Simulation summary

r2SCAN gives GeSi5 (P2/m) a lowest optical phonon at the zone centre (negative if imaginary) of 83.32 cm⁻¹.
rigid-ion Morse (force field) predicts that CaSrTi₂O₆ (Fm3̄m) has a lowest optical phonon at the zone centre (negative if imaginary) of -95.88 cm⁻¹.
PET-OMat-S (machine-learned potential) predicts that Sn2GeSi (P-4m2) (-0.5% biaxial strain in the (001) plane) has a lowest optical phonon at the zone centre (negative if imaginary) of 54.74 cm⁻¹.
PBEsol predicts that a two-dimensional crystal of WTeSe has a lowest optical phonon at the zone centre (negative if imaginary) of 81.50 cm⁻¹.
PBEsol predicts that LiNbO3-type LiTaO₃ (+1.5% biaxial strain parallel to (0001)) has a lowest optical phonon at the zone centre (negative if imaginary) of 134.4 cm⁻¹.
PBEsol predicts that beta-Si₃N₄ has a lowest optical phonon at the zone centre (negative if imaginary) of 174.0 cm⁻¹, a mean electronic relative permittivity of 4.317, a long-wavelength refractive index (mean over directions) of 2.078 and a birefringence (extraordinary less ordinary index) of 0.019. Experiment gives Si3N4 (P63/m) an electronic permittivity of 4 and a refractive index of 2.05 (β, at 589 nm, in the basal plane).
GFN1-xTB (tight binding) predicts that In8N7As (Fmm2) has a lowest optical phonon at the zone centre (negative if imaginary) of 49.20 cm⁻¹.
MACE-MPA-0 (machine-learned potential) gives YAlBN₃ (P3m1) a lowest optical phonon at the zone centre (negative if imaginary) of -253.7 cm⁻¹.
MACE-MPA-0 (machine-learned potential) predicts that Co₂PtNi (Cmmm) has a lowest optical phonon at the zone centre (negative if imaginary) of 64.31 cm⁻¹.
WC gives CuAu-ordered CuInSe₂ (+1% biaxial strain parallel to (001)) a lowest optical phonon at the zone centre (negative if imaginary) of 49.64 cm⁻¹.
PBE gives a two-dimensional crystal of SnPtSe₄ (in-plane uniaxial ε = -1.2%, ⊥ shortest lattice translation) a lowest optical phonon at the zone centre (negative if imaginary) of 77.70 cm⁻¹.
MACE-MPA-0 (machine-learned potential) predicts that YNbO₄ (Cmmm) (at 1.5 GPa) has a lowest optical phonon at the zone centre (negative if imaginary) of -201.3 cm⁻¹.
PBEsol predicts that Mg3As2 (P-3m1) (on the lattice of Mg3Sb2) has a lowest optical phonon at the zone centre (negative if imaginary) of -51.74 cm⁻¹.
SevenNet-0 (machine-learned potential) gives PbSn₃S₈ (Cmmm) a lowest optical phonon at the zone centre (negative if imaginary) of -56.38 cm⁻¹.
rigid-ion Morse (force field) gives cuprite Cu₂O (+2.4% biaxial strain parallel to (110)) a lowest optical phonon at the zone centre (negative if imaginary) of -26.49 cm⁻¹.
MACE-MPA-0 (machine-learned potential) gives Pb2ZrNbO6 (P4mm) a lowest optical phonon at the zone centre (negative if imaginary) of 29.02 cm⁻¹.